Simulation summary

Calculations on scandium digermanide (Cmcm) (+3.6% uniaxial deformation along [001]) with HISS yield a volume of 18.5 Å³ per atom.
Calculations on IrNiSb (P4/nmm) with r²SCAN+rVV10 yield a volume of 15.3 Å³ per atom.
Calculations on CaLaNiCu (Amm2) (-4.5% uniaxial deformation along [001]) with PBEsol yield a volume of 21.9 Å³ per atom.
With PBEsol, we obtain for ZrTaW2Si2 (Fmm2) a volume of 15.6 Å³ per atom.
Calculations on TlAlPAs (Cc) with WC yield a volume of 24.7 Å³ per atom.
With PBEsol, we obtain for SrCaRu2Ge2 (P4mm) a volume of 21.5 Å³ per atom.
Calculations on SnPb₃S₃Se (Pmmm) with PBEsol yield a volume of 25.9 Å³ per atom.
Calculations on MgNbNi₂ (P4/mmm) with PET-OMat-S (machine-learned potential) yield a volume of 14.2 Å³ per atom.
With PBEsol, we obtain for ordered Cs₀.₅Rb₀.₅MgBi (P4mm) a volume of 36.4 Å³ per atom.
Calculations on Pb4Se3Te (R3m) with HSE06 yield a volume of 40.4 Å³ per atom.
Calculations on PbSn2SSe2 (P-3m1) with optB88-vdW yield a volume of 28.1 Å³ per atom.
With LDA, we obtain for Al3Ge (Fm-3m) a volume of 16.8 Å³ per atom.
Calculations on ordered In₀.₂₅Al₀.₇₅P₀.₅Sb₀.₂₅As₀.₂₅ (Amm2) (under 6 GPa pressure) with PBEsol yield a volume of 22.5 Å³ per atom.
Calculations on NbZrN (P4/nmm) with r2SCAN yield a volume of 14.9 Å³ per atom.
Calculations on hafnium monosilicide (Fm3̄m) with r2SCAN yield a volume of 19.1 Å³ per atom. Experimentally, HfSi (Pnma) has a volume of 16.97 Å³/atom (diffraction).
With HSE06, we obtain for Ti₂TaMo₃ (Cmmm) a volume of 15.9 Å³ per atom.
Calculations on YInS₂ (R3m) with r2SCAN yield a volume of 26.0 Å³ per atom.
With r²SCAN+rVV10, we obtain for ZnHgWO₄ (Cc) a volume of 14.6 Å³ per atom.
With PBEsol+D3(BJ), we obtain for AlBP₂ (P4̄m2) (-0.5% uniaxial deformation along [110]) a volume of 15.4 Å³ per atom.
With r²SCAN+SOC, we obtain for Ta₂HfC₂Si (I4mm) a volume of 14.5 Å³ per atom.
Calculations on iodine chloride (Cmcm) with PBEsol+D3(BJ) (remark: doubtful: it relaxed to a cell whose proportions differ from the given one's by over 8%) yield a volume of 30.6 Å³ per atom. As measured, ICl (P21/c) has a volume of 35.72 Å³/atom (diffraction).
With LDA, we obtain for Al₈Cu₃Ir (P422) a volume of 14.4 Å³ per atom.
With r²SCAN+D3(BJ), we obtain for tellurium disulfide (R3̄m) (+3.6% uniaxial deformation along [112̄0]) a volume of 25.1 Å³ per atom.
Calculations on Cd4HgSeTe4 (R3m) with PBEsol yield a volume of 33.0 Å³ per atom.